{"compound": "Tl2GeF6", "space_group": "P-3m1, trigonal", "system": "(11-20) slab, 5.8 Å thin film", "method": "HSE06", "calculated min. direct gap [eV]": 5.927}
{"compound": "K2PbSn2Se4", "space_group": "C2/m", "system": "(010) surface, 8.3 Å film", "method": "MS1", "calculated min. direct gap [eV]": 1.607}
{"compound": "ZrPd2O6", "space_group": "P-31m, trigonal", "method": "HSE06", "calculated min. direct gap [eV]": 2.945}
{"compound": "Y2CN2O2", "space_group": "P-3m1", "method": "HSE12", "calculated min. direct gap [eV]": 5.588}
{"compound": "tetragonal NaBH4", "space_group": "P42/nmc, tetragonal", "method": "TPSS", "calculated min. direct gap [eV]": 6.811}
{"compound": "ScO2", "space_group": "C2/m, monoclinic", "system": "(010) slab, 8.4 Å thin film", "method": "HSE06", "calculated min. direct gap [eV]": 4.163}
{"compound": "Cd2ZnS2Te", "space_group": "Cm, monoclinic", "system": "(010) slab, 8.3 Å thin film", "method": "HISS+SOC", "calculated min. direct gap [eV]": 2.951}
{"compound": "Al2Si2O7", "system": "(010) film, about 12 Å thick (on the ordered crystal's own axes), with Ga for the outermost Al", "method": "HSEsol", "calculated min. direct gap [eV]": 5.919}
{"compound": "In3GaPAs3", "space_group": "Cm", "system": "(010) surface, 4.2 Å film", "method": "HSEsol", "calculated min. direct gap [eV]": 2.414}
{"compound": "AcTlSe2", "space_group": "R-3m", "system": "(11-20) surface, 9.0 Å film", "method": "HSE06", "calculated min. direct gap [eV]": 2.478}
{"compound": "CoPS", "space_group": "P21/c", "system": "(010) surface, 8.0 Å film", "method": "r2SCAN", "remark": "doubtful: the gap is so narrow that the bands may be crossed or inverted", "calculated min. direct gap [eV]": 0.202}
{"compound": "Zn2OSe", "space_group": "I-42d", "system": "(110) surface, 3.6 Å film", "method": "HSE06", "calculated min. direct gap [eV]": 3.777}
{"compound": "ScAsTe", "space_group": "Pnma", "system": "(010) surface, 7.8 Å film", "method": "MS1", "calculated min. direct gap [eV]": 0.489}
{"compound": "GaMoO4F", "space_group": "P4/nmm, tetragonal", "system": "(100) slab, 10.2 Å thin film", "method": "PBEsol", "calculated min. direct gap [eV]": 3.105}
{"compound": "CaMg2S3", "space_group": "Immm", "system": "(010) surface, 5.4 Å film", "method": "HSE06", "calculated min. direct gap [eV]": 4.162}
{"compound": "SrAgBi", "space_group": "Pnma, orthorhombic", "system": "(010) slab, 9.9 Å thin film", "method": "HSE06", "calculated min. direct gap [eV]": 0.195}
{"compound": "CdZn3S2Se2", "space_group": "Cm, monoclinic", "system": "(010) slab, 7.9 Å thin film", "method": "HSE06", "calculated min. direct gap [eV]": 2.954}
{"compound": "Cs2ThCl6", "space_group": "Fm-3m, cubic", "method": "HSE06", "calculated min. direct gap [eV]": 6.618}
{"compound": "Ba2PdPH", "space_group": "P21/m, monoclinic", "method": "N12-SX", "calculated min. direct gap [eV]": 1.186}
{"compound": "SrNbNO2", "space_group": "I4cm, tetragonal", "experiment": "SrNbNO2 (alloy, I4/mcm): band gap = 1.9 eV (optical absorption edge)", "method": "r2SCAN", "calculated min. direct gap [eV]": 1.866}
{"compound": "KLi2Sb", "system": "thin (010)-oriented layer, slab thickness of about 14 Å, indexed in the ordered cell, Li atoms nearest the surface replaced with Ag", "method": "HSE06", "calculated min. direct gap [eV]": 1.497}
{"compound": "BaPdCl4", "space_group": "Pbcn, orthorhombic", "system": "(010) slab, 6.2 Å thin film", "method": "HISS", "calculated min. direct gap [eV]": 3.975}
{"compound": "Ga3AlP3As", "space_group": "Pmm2, orthorhombic", "method": "PBEsol", "calculated min. direct gap [eV]": 1.383}
{"compound": "MgZn3SeTe3", "space_group": "Cm, monoclinic", "system": "(010) slab, 4.3 Å thin film", "method": "r2SCAN", "calculated min. direct gap [eV]": 3.219}
{"compound": "InAlTe3", "space_group": "Cc, monoclinic", "system": "(010) slab, 12.9 Å thin film", "method": "r2SCAN", "calculated min. direct gap [eV]": 1.429}
{"compound": "InSbTe2", "space_group": "R3m, rhombohedral", "system": "(11-20) slab, 10.7 Å thin film", "method": "HSE06", "calculated min. direct gap [eV]": 0.447}
{"compound": "zinc blende BP", "system": "(110) slab, 14.4 Å thin film", "experiment": "BP (F-43m): smallest direct gap = 4.25 eV (film, photo- and electroreflectance)", "method": "r2SCAN", "calculated min. direct gap [eV]": 1.639}
{"compound": "Sr2Bi2O2Se3", "space_group": "C2/m, monoclinic", "method": "HSE06", "calculated min. direct gap [eV]": 1.751}
{"compound": "K2SCl6", "space_group": "C2/m", "method": "LDA (VWN)", "calculated min. direct gap [eV]": 2.221}
{"compound": "Ba4SbTe2Br", "space_group": "I4/mmm, tetragonal", "system": "(100) slab, 10.3 Å thin film", "method": "HISS", "calculated min. direct gap [eV]": 1.366}
{"compound": "HfPt4S4Se6", "space_group": "Cm", "system": "sheet, 2 layers", "method": "HSE06+D3(BJ)", "calculated min. direct gap [eV]": 1.406}
{"compound": "ZnAlSbTe", "space_group": "R3m, rhombohedral", "system": "(11-20) slab, 4.3 Å thin film", "method": "LDA", "calculated min. direct gap [eV]": 2.034}